compound & symmetry & theory & remark & result & lab value \\
\hline
Ba2AgF6 & Cmce & r2SCAN & - & density of states effective mass for electrons 7.1 m₀; conduction-band effective DOS at 300 K 4.8e+20 cm⁻³; separation between the lowest conduction band and the next one of the same spin 0.00 eV; ΔE from CBM to opposite-spin CBM 3.63 eV; hole effective mass m_h* 3.9 m₀; hole density-of-states effective mass 11 m₀ & - \\
MgIrPt2 & Cmmm & r2SCAN & - & ε′(633 nm) -14; imaginary part of the dielectric function at 633 nm 24 & - \\
rhombohedral Y-Fe-Cu compound Y₃Fe₇Cu₂ & R3̄m, no. 166 & r2SCAN & - & magnetization 0.93 T; electron spin polarisation at ε_F -45 % & - \\
V(SO4)2Cl & C2/m & r²SCAN+rVV10 & - & cell volume per atom 13.6 Å3/atom & - \\
monoclinic C₁₄H₁₄O₂S & Pc, no. 7 & r²SCAN+rVV10 & - & minimum C–H interatomic distance 1.08 Å; closest C–C contact distance 1.39 Å; minimum O–S interatomic distance 1.45 Å & - \\
Mn8Ge2B3 & Pmmn & r2SCAN & - & modulus of rigidity 99.8 GPa; elastic modulus (E) 236 GPa; Poisson's ratio (μ) 0.18; density 6.83 g/cm³; bulk modulus B 124 GPa; elastic anisotropy (universal index) 0.15 & - \\
monoclinic K₂EuGeSe₅ & P2₁/c, no. 14 & r²SCAN+rVV10 & - & cell volume per atom 28.4 Å3/atom & volume 29.22 Å³/atom (167 K, diffraction) \\
monoclinic Zr-Pd-Au compound ZrPdAu₄ & C2/m, no. 12 & r2SCAN & - & average Bader volume per Zr atom 12.8 Å^3; average Bader volume per Pd atom 16.5 Å^3; average Bader volume per Au atom 18.8 Å^3 & - \\
triclinic neptunium plutonium oxide (Np₆PuO₁₂) & P1̄, no. 2 & r²SCAN+U & - & modulus of the Pu atomic spin moment with SO coupling 4.15 μ_B; total spin moment (SOC included) 25.08 μB per formula unit & - \\
tetragonal scandium titanium tin nitride (Sc₂TiSnN) & P4/mmm, no. 123 & r2SCAN & With all its spins parallel, the crystal lies 6.4 meV per spin above this order in r2SCAN, which is far less than in the model. So its spins don't follow the model, and none of these values can be relied on & average titanium spin moment with its induced spin polarisation included 1.34 μ_B & - \\
hexagonal yttrium iridium telluride (Y₆IrTe₂) & P6̄2m, no. 189 & r²SCAN+rVV10 & - & cell volume per atom 26.7 Å3/atom & - \\
monoclinic vanadium molybdenum telluride (VMoTe₄) & Cm, no. 8 & r²SCAN+rVV10 & - & ω_p 2.01 eV; Fermi velocity v_F (rms) 3.57 ×10⁵ m/s; ρ_0 × λ 45.0 ×10⁻¹⁶ Ω m²; lowest free-carrier plasma energy 1.22 eV; maximum Drude plasma frequency 2.92 eV; ρ × λ (best axis) 21.7 ×10⁻¹⁶ Ω m² & - \\